{"compound": "α-PbO2-type manganese difluoride", "method": "r2SCAN+U and HSE06", "electronic permittivity": 2.31, "ionic permittivity": 5.74, "refractive index": 1.52, "birefringence": 0.012, "reflectance below the gap": 0.042, "electronic polarisability [Å³ per formula unit]": 2.80, "expt.": "MnF2 (P42/mnm): size of the birefringence = 0.029 (at 632 nm); MnF2 (rutile, P42/mnm): electronic permittivity = 2.25 (single crystal, along c, infrared reflectivity), refractive index = 1.476 (single crystal)"}
{"compound": "CoCrO3", "space_group": "R-3", "method": "hybrid DFT (HSE06)", "electronic permittivity": 6.20, "refractive index": 2.49, "birefringence": 0.051, "reflectance below the gap": 0.182, "electronic polarisability [Å³ per formula unit]": 6.90}